DFT results

When Nb6 Pb1 Ta1 Zr2 (#123) is calculated with DFT (r2SCAN), the logarithmic mean energy of the phonons that couple in r2SCAN is 11.0 meV, the London penetration depth without defects in r2SCAN is 56 nm, the coherence length without defects in r2SCAN is 23 nm, the spread of the superconducting gap over the Fermi surface in r2SCAN is 41 %, the product of λ and the phonons' mean square energy in r2SCAN is 263 meV² and the depairing current density without defects is 141 MA/cm². We ran DFT (r2SCAN) on C7 Li1 O2 Ti8 (#164) and found that its energy of formation is -1.41 eV per atom. When NaOs4Sb9Te3 (R3) (temperature: 300) is calculated with Boltzmann equation in PET-MAD, on a structure that the potential relaxed and DFT didn't, the share of the lattice thermal conductivity that is tunnelling between modes at 300 K by the Boltzmann equation in a learned potential is 3.73 %, the share of the heat-carrying phonons' scattering that is by four-phonon collisions at 300 K by the Boltzmann equation in a learned potential is 8.9 %, the free path beyond which half of the heat is carried at 300 K by the Boltzmann equation in a learned potential is 78.9 nm, the lattice thermal conductivity along a at 300 K by the Boltzmann equation in a learned potential is 4.58 W/(m K), the lattice thermal conductivity along b at 300 K by the Boltzmann equation in a learned potential is 4.58 W/(m K) and the lattice thermal conductivity along c at 300 K by the Boltzmann equation in a learned potential is 5.08 W/(m K). We ran hybrid DFT (HSE06) on nitrogen (N) (#136) and found that its calculated band gap is 9.18 eV. Measurements on N2 (Pa-3) find an optical gap of 8.5 eV (film, 6 K, VUV absorption). When O11 Sn1 Sr1 V2 W1 (#9) is calculated with DFT (r2SCAN), the bulk modulus is 61 GPa. We ran Boltzmann equation in r²SCAN+U on NiMn(BO3)2 (R-3) (temperature: 300) (remark: without scattering by spins) and found that its mean lattice thermal conductivity in r2SCAN+U at 300 K is 24.5 W/(m K), its lattice thermal conductivity in its worst direction at 300 K by the Boltzmann equation in r2SCAN+U is 19.22 W/(m K) and its ratio of the best direction's lattice thermal conductivity to the worst's at 300 K by the Boltzmann equation in r2SCAN+U is 1.41. We ran rev-vdW-DF2 on As2Te (P-3m1) and found that its volume is 23.9 Å³ per atom. When BeTe (P42/mnm) is calculated with DFT (r2SCAN), the lattice thermal conductivity along a at 300 K by the Boltzmann equation in r2SCAN is 21.20 W/(m K), the lattice thermal conductivity along b at 300 K by the Boltzmann equation in r2SCAN is 21.20 W/(m K), the lattice thermal conductivity along c at 300 K by the Boltzmann equation in r2SCAN is 37.19 W/(m K), the free path beyond which half of the heat is carried at 300 K by the Boltzmann equation in r2SCAN is 85.5 nm, the mean lattice thermal conductivity with one isotope of each element at 300 K by the Boltzmann equation in r2SCAN is 32.15 W/(m K) and the share of the heat-carrying phonons' scattering that is by four-phonon collisions at 300 K by the Boltzmann equation in r2SCAN is 7.1 %. When C3 Cl2 Nb4 (#164) (spin-orbit: if heavy) is calculated with isotropic Eliashberg theory in r²SCAN, the superconducting temperature by isotropic Eliashberg theory is 7.1 K. When Au8 Ga14 K1 (0001) (#164) is calculated with r²SCAN+rVV10, the work function is 1.60 eV. We ran r²SCAN+rVV10 on Cd1 Hg1 S4 Sn1 (#74) and found that its net moment is 0.00 μB per atom. When scandium monotelluride (ScTe) (#194) is calculated with DFT (r2SCAN), the density is 5.64 g/cm³, the energy above competing phases is 19 meV/atom, the cohesive energy is 4.47 eV/atom and the states at Fermi level is 0.59 per eV per atom. As measured, ScTe (hexagonal, P63/mmc) has a density of 5.65 g/cm³ (298 K).